r²SCAN predicts that rhombohedral Zn11Au6Ca2 [No. 166] has a ΔH_f of -0.4 eV atom⁻¹.

HSE06 gives triclinic Ge2HS4Cl [No. 1] a computed energy band gap of 4.1 eV.

HSEsol gives monoclinic AuKS2 [No. 13] a computed energy band gap of 2.4 eV.

r2SCAN+U predicts that monoclinic TiCoF8 [No. 8] has a computed energy band gap of 1.6 eV.

r²SCAN gives TaBe2 [P6/mmm] a ΔH_f of -0.2 eV atom⁻¹.

r2SCAN+rVV10 predicts that orthorhombic NiBaO2 [No. 63] has a shear modulus of elasticity of 35 GPa and an elastic modulus of 93 GPa.

GGA-PBE predicts that tetragonal Ir5TaBaB2 [No. 123] has a ΔH_f of -0.4 eV atom⁻¹.

r2SCAN+U+rVV10 predicts that monoclinic V2OBr4 [No. 15] has a V/N of 24 A^3/atom.

r²SCAN gives monoclinic Re3Ti3Si2B [No. 6] a ΔH_f of -0.7 eV atom⁻¹.

GGA-PBEsol predicts that monoclinic nickel metavanadate [No. 14] has a V/N of 10 A^3/atom. Measurements on NiV2O6 (P-1) find a volume of 10.88 Å³/atom (diffraction).

r²SCAN predicts that CrN [I4/mmm] has a mass density of 4.22 g/cm^3, an energy relative to competing phases of 322 meV per atom, a crystal binding energy relative to isolated atoms of 4.68 eV atom⁻¹ and a DOS at the Fermi level of 0.23 per eV per atom. In experiments on CrN (fcc, Fm-3m), the density is 6.12 g/cm³. In experiments on CrN (rock-salt, Fm-3m), the cohesive energy is 5.15 eV per atom.

r²SCAN predicts that tetragonal BaAgF4 [No. 140] has a maximum magnetic moment on an individual atom of 0.57 μ_B, a net magnetization of 0.00 T and an E(lowest non-FM order) − E(FM) of -2 meV per magnetic atom.

HSE06 gives trigonal VO2H2 [No. 164] a computed energy band gap of 2.8 eV.

r²SCAN predicts that rhombohedral NbNi2LiO6 [No. 146] has a maximum magnetic moment on an individual atom of 1.46 μ_B, a net magnetization of 0.24 T and an E(lowest non-FM order) − E(FM) of 6 meV per magnetic atom.

GGA-PBE gives hexagonal SrNaP [No. 189] a ΔH_f of -0.8 eV atom⁻¹.

r²SCAN predicts that Chevrel phase Mo6MgS8 has a mass density of 5.20 g/cm^3, an energy relative to competing phases of 23 meV per atom, a crystal binding energy relative to isolated atoms of 4.83 eV atom⁻¹ and a DOS at the Fermi level of 0.61 per eV per atom.

r²SCAN gives Cs5Rb2Ni2F11 [I4mm] a ΔH_f of -2.7 eV atom⁻¹.

r²SCAN gives cubic Ni2Ta [No. 227] a shear modulus of elasticity of 122.7 GPa and an elastic modulus of 315 GPa.

r²SCAN gives orthorhombic CoTiH5 [No. 44] a V/N of 7 A^3/atom.

r2SCAN+U predicts that orthorhombic AlCo2LiO4 [No. 31] has a mass density of 4.06 g/cm^3 and an energy relative to competing phases of 19 meV per atom.

HSE06, on r2SCAN's cells gives rhombohedral Sr2Na2NCl3 [No. 166] a dE_g/dP (HSE06) of 110.4 meV per GPa.

r²SCAN gives tetragonal Cr2BaH4O [No. 107] a ΔH_f of -0.6 eV atom⁻¹.

r²SCAN gives orthorhombic PtScGe [No. 62] a B_0 of 148 GPa.

HSE06 predicts that rhombohedral In2Zn2S5 [No. 160] has a computed minimum direct energy gap of 0.77 eV. As measured, it has a band gap of 2.5 eV (IIIa, 300 K, direct, E perpendicular to c, reflection).